Simulation summary

We ran DFT (LDA) on CuPSe (space group Pmn2_1, no. 31) and found that its atomic volume is 16.6 Å3/atom.
We ran hybrid DFT (HSE06) on intermetallic In4Bi (space group P-3m1, no. 164) (-1.6% strain applied along the [1-100] axis) and found that its atomic volume is 27.9 Å3/atom.
When intermetallic YPtAuAg (space group I-4m2, no. 119) is calculated with PET-OMat-S (machine-learned potential), the atomic volume is 19.1 Å3/atom.
We ran SevenNet-l3i5 (machine-learned potential) on intermetallic Y2ScIn2 (space group Immm, no. 71) (remark: doubtful: it relaxed to a cell whose proportions differ from the given one's by over 8%) and found that its atomic volume is 27.5 Å3/atom.
Experiment gives MgS (Fm-3m) a volume of 17.61 Å³/atom (diffraction). When wurtzite magnesium sulphide (initially wurtzite) is calculated with DFT (PBEsol), the atomic volume is 22.5 Å3/atom.
When calcium silver zinc silicide (CaAgZnSi2) (space group I-4m2, no. 119) (biaxial ε∥ = +1.5%, (001) plane) is calculated with HSEsol, the atomic volume is 18.5 Å3/atom.
We ran AM05 on Ti2AlAg (space group P4/mmm) and found that its atomic volume is 16.0 Å3/atom.
When intermetallic TiIrCuAl (space group F-43m, no. 216) is calculated with BLYP, the atomic volume is 14.8 Å3/atom.
We ran DFT (PBEsol) on PtRuCuAl3 (space group Pmm2) and found that its atomic volume is 16.0 Å3/atom.
We ran rVV10 on ordered TiS0.5Se1.5 (space group Pm, no. 6) and found that its atomic volume is 21.8 Å3/atom.
When Cl6NaRbTe (space group P312, no. 149) is calculated with DFT (r2SCAN), the atomic volume is 33.5 Å3/atom.
When In6Sb3Te2Se (space group C2/m) is calculated with GAM, the atomic volume is 32.0 Å3/atom.
When CdSnSe2 (space group P4/mmm) is calculated with SCAN+rVV10, the atomic volume is 24.7 Å3/atom.
When BeHg3S4 (space group P-43m) is calculated with SOGGA, the atomic volume is 21.8 Å3/atom.
We ran DFT (r2SCAN) on intermetallic ScTiZr6Cu4 (space group I4mm, no. 107) (biaxial ε∥ = -2.4%, (001) plane) and found that its atomic volume is 18.3 Å3/atom.
When intermetallic Ru3Zn (space group I4/mmm, no. 139) is calculated with DFT (LDA), the atomic volume is 13.1 Å3/atom.
We ran DFT (r2SCAN) on intermetallic PtCu3Al4 (space group P4/mmm, no. 123) and found that its atomic volume is 13.4 Å3/atom.
We ran r2SCAN+rVV10 on RbMnSe2 (space group I-4m2) and found that its atomic volume is 27.7 Å3/atom.
When F4SeTe3Y4 (space group Cm, no. 8) is calculated with DFT (PBEsol), the atomic volume is 22.9 Å3/atom.
We ran DFT (PBEsol) on stannite-type Cu2GeTe4Zn (+1.5% strain applied along the [100] axis) and found that its atomic volume is 26.7 Å3/atom.
We ran DFT (PBEsol) on HgPb3S2Te2 (space group P3m1, no. 156) and found that its atomic volume is 35.7 Å3/atom.
We ran optB88-vdW on HfSe2Te2Ti (space group P-3m1, no. 164) and found that its atomic volume is 26.8 Å3/atom.
When intermetallic HfNbPd (space group P4/nmm, no. 129) is calculated with mBEEF, the atomic volume is 17.6 Å3/atom.
When InBiO4 (space group Cmcm) is calculated with hybrid DFT (HSE06), the atomic volume is 15.4 Å3/atom.
We ran DFT (PBEsol) on indium gallium aluminum nitride (InGa3Al4N8) (space group R3m, no. 160) and found that its atomic volume is 11.4 Å3/atom.
We ran r2SCAN+SOC on intermetallic PtPdPb (space group C2/m, no. 12) and found that its atomic volume is 18.4 Å3/atom.
We ran HISS on C6PbSi5 (space group Pmm2, no. 25) and found that its atomic volume is 11.1 Å3/atom.
When aluminum germanide (Al3Ge) (space group Fm-3m, no. 225) is calculated with DFT (LDA), the atomic volume is 16.8 Å3/atom.
Experiment gives Mg3BN3 (P63/mmc) at ambient pressure a volume of 12.46 Å³/atom (diffraction). When Mg3BN3 (magnesium boron nitride) (space group P4/mmm, no. 123) (under 8 GPa) is calculated with MS-PBEl, the atomic volume is 10.2 Å3/atom.
When palladium indium fluoride (Pd2InF8) (space group C2/m, no. 12) (-1% strain applied along the [010] axis) is calculated with PET-MAD-S 1.6 (machine-learned potential), the atomic volume is 13.6 Å3/atom.
When cesium potassium actinium telluride (Cs2KAc3Te6) (space group C2/m, no. 12) is calculated with PET-MAD-S 1.6 (machine-learned potential), the atomic volume is 44.0 Å3/atom.
In the lab, unstrained BaF2 (Fm-3m) shows a volume of 19.86 Å³/atom (diffraction). When cubic BaF2 (space group Fm-3m) (+0.8% biaxial strain in the (110) plane) is calculated with DFT (r2SCAN), the atomic volume is 19.9 Å3/atom.